Sm3MnAlS7 [P63, No. 173] was studied in r2SCAN meta-GGA (remark: 4f moments left out), where its maximum on-site magnetic moment equals 4.20 μB, its saturation magnetisation μ_0M_s equals 0.00 T and its energy gain of the FM state over the most stable alternative spin configuration equals -92 meV per magnetic atom. Within Boltzmann equation in the hybrid HSE06, stannite-type Cu2HgGeTe4 (temperature: 300) (remark: k-mesh untested) is found to have a HSE06-BTE ⟨κl⟩ at 300 K of 2.73 W/m-K, a LTC in the most thermally resistive direction at 300 K from the phonon Boltzmann equation at the HSE06 level of 2.30 W/m-K and a κL,max/κL,min at 300 K (HSE06, BTE) of 1.28. Within r2SCAN meta-GGA, a (101) slab of Cd2Si2As3P [C2, No. 5] is found to have an IP of 5.39 eV. Within HSE06 with spin-orbit coupling, ZnIn2Se4 [I-4, No. 82] is found to have a computed energy band gap of 1.80 eV. As measured, it has a band gap of 1.82 eV.